[r²SCAN] Rb₃TlF₆ (R3̄) (remark: without LO-TO splitting): highest phonon wavenumber at q = 0 (without LO–TO splitting) = 454 1/cm
[r²SCAN+rVV10] vanadia (C2) (remark: without LO-TO splitting): highest phonon wavenumber at q = 0 (without LO–TO splitting) = 1048 1/cm [measured: V2O5 (Pmmn): highest zone-centre phonon 992 cm⁻¹ (Raman spectroscopy)]
[r²SCAN] KZn4Sb3O12 (R3) (remark: without LO-TO splitting): highest phonon wavenumber at q = 0 (without LO–TO splitting) = 715 1/cm
[r²SCAN+rVV10] TaCO₄ (Cmmm) (remark: without LO-TO splitting): highest phonon wavenumber at q = 0 (without LO–TO splitting) = 1718 1/cm
[r²SCAN] Na2BaUOS4 (Pm) (remark: without LO-TO splitting): highest phonon wavenumber at q = 0 (without LO–TO splitting) = 475 1/cm
[HSE] RbIn(SeO₃)₂ (P3̄m1) (remark: without LO-TO splitting): highest phonon wavenumber at q = 0 (without LO–TO splitting) = 951 1/cm
[r²SCAN] Mg6V4As2O21 (C2) (remark: without LO-TO splitting): highest phonon wavenumber at q = 0 (without LO–TO splitting) = 996 1/cm
[r²SCAN] B3 beryllium telluride (remark: without LO-TO splitting): highest phonon wavenumber at q = 0 (without LO–TO splitting) = 455 1/cm [measured: BeTe (F-43m): highest zone-centre phonon 461 cm⁻¹ (film, Raman scattering)]